* cubic ScN (#216), on the lattice of GaN: HSE06 calculated band gap 3.60 eV; vs experiment: unstrained ScN (Fm-3m): band gap = 0.9 eV
* orthorhombic YZnSn (#74): RPBE calculated band gap 0.00 eV
* orthorhombic NbMoRuCo (#47), +1% biaxial strain in the (100) plane, other dimensions held: LDA calculated band gap 0.00 eV
* monoclinic ordered Mg0.5Zn0.5SiO3 (#8), +1% biaxial strain in the (100) plane: LDA calculated band gap 3.74 eV
* cubic ordered Al0.25In0.75N (#215): HSE06 calculated band gap 1.47 eV
* rock-salt CaSe (Fm-3m): HSE06+D3(BJ) calculated band gap 3.07 eV; vs experiment: band gap = 3.85 eV
* monoclinic ordered Mg0.25Zn0.75S (#8): HSE06@PBE calculated band gap 3.36 eV; vs experiment: Mg0.25Zn0.75S (alloy, P63mc): band gap = 3.95 eV (film, 300 K, optical transmission)
* tetragonal Mn2HgTe3 (#119), no spin: PBEsol calculated band gap 0.00 eV
* CaCdCl4 (P2/m): PBE+D4 calculated band gap 3.72 eV
* ordered Sn0.75Ge0.25S2, two-dimensional crystal, +3% uniaxial strain along a shortest lattice vector: r²SCAN calculated band gap 1.43 eV
* tetragonal ordered CdS0.5Se0.5 (#123), -1.6% uniaxial strain along [001]: r²SCAN+D4 calculated band gap 0.21 eV
* monoclinic AgGaSSe (#6), -2.25% biaxial strain in the (010) plane, other dimensions held: LDA calculated band gap 0.00 eV; vs experiment: AgGaSSe (alloy, I-42d): band gap = 2.33 eV (nanostructure, UV-vis absorption edge extrapolation)
* orthorhombic Ti3Nb2C2N3 (#44): r²SCAN calculated band gap 0.00 eV
* trigonal ordered GaTe0.25Se0.25S0.5 (#156), +0.8% biaxial strain in the (0001) plane: PBE+D3(BJ) calculated band gap 0.25 eV
* tetragonal ZrGeO4 (#115): GW (G0W0 from PBE) calculated band gap 2.01 eV
* tetragonal WO3 (#129), +1% uniaxial strain along [110]: HSE06@PBE calculated band gap 2.19 eV; vs experiment: unstrained WO3 (P21/c): band gap = 2.8 eV (approximate)